Simulation summary

Formula  Symmetry  System  Theory  Calculated energy band gap [eV]  expt.
B₂S₂O₉  No. 5  under 6 GPa pressure  MS1  8.30  -
Ca3La6BC2Ga3  C2/m  on the lattice of Ca3La6BC2Sn3  r²SCAN  0.00  -
WTiTe4  Cmm2  -  PBEsol+DMFT  0.00  -
C₂₄H₁₆F₄I₂N₂  No. 2  under uniaxial strain of +1.2% in the [010] direction  rVV10  3.04  -
Pt₂Rh₃Al₅  No. 123  -  r²SCAN  0.00  -
Mn₂Ir₂Co₂GaSi  No. 115  biaxially strained by +1.5% in the (001) plane  HISS  0.00  -
Au₈Cd₃  No. 12  -  HSE  0.00  -
GeSn₃S₆Te₂  No. 156  +3.38% [112̄0]/[11̄00] shear strain  HSE06+D3(BJ)  0.00  -
A15 Nb3Sn  Pm-3n  -3% biaxial strain in the (110) plane  HSE12s  0.00  unstrained Nb3Sn (A15, Pm-3n): band gap = 0 eV (a metal, no gap)
CsSe₃  No. 2  under uniaxial strain of +0.8% in the [001] direction  TASK  1.60  -
C₂₆H₈Br₂F₁₄N₂O₄  No. 2  under 0.5 GPa pressure  PBE0  3.25  -
Sb₂Te₃  No. 164  under uniaxial strain of +3% in the [11̄00] direction  r2SCAN+D3(BJ)  0.27  unstrained Sb2Te3 (tetradymite, R-3m): band gap = 0.3 eV (298 K)
La₄PdPt₃Si₄  No. 1  Cm ordering  GGA-PBEsol  0.00  -
CsLaS2  R-3m  -  DFT-LDA  2.30  -
HfTe₅  No. 63  under uniaxial strain of -1.5% in the [001] direction  B1WC  0.29  unstrained HfTe5 (Cmcm): band gap = 0.01 eV (single crystal, 4.2 K, magneto-infrared Landau level spectroscopy)
Ba2Bi2O7  C2/m  -  evGW0@r2SCAN  3.30  -
BiSbO₄  No. 141  -  GGA-PBEsol  2.15  -
CaF₂  No. 225  biaxially strained by -1.5% in the (110) plane  GLLB-SC  12.94  unstrained CaF2 (fluorite, Fm-3m): band gap = 12.0 eV
GeBi₂Sb₂Se₇  No. 164  -  r2SCAN+rVV10  0.40  -
NiV₂O₆  No. 65  -  HSE  1.35  -
RbIrS2  P-3m1  -  GW (G0W0 from HSE06)  2.54  -
Pt₅Ni₇  No. 8  -  GGA-PBEsol  0.00  -
MnCo₂B₄  No. 71  spin-parallel state  DFT-LDA  0.00  -
FeN3O3Br  P63mc  at 3 GPa  MGGAC  1.65  -
Ge₂SiN₄  No. 122  under uniaxial strain of +2% in the [001] direction  TASK  4.00  -
Pd₂TeSe₃  No. 7  -  rev-vdW-DF2  0.00  -
La₄Pd₅In  No. 123  -  BLYP  0.00  -
CuAg₃Zn₂Si₂S₈  No. 1  under uniaxial strain of +1% in the [010] direction  B1WC  2.41  -
C₆H₉N₃Te₂  No. 4  -  rVV10  0.95  -
PtSi₄  No. 68  -  r²SCAN  0.00  -
TiMnO₄  No. 14  biaxially strained by +2% in the (001) plane  HSE  1.96  -
Sr₂BiPO₆  No. 36  fixed Ca₂BiPO₆ cell  HSE  4.52  -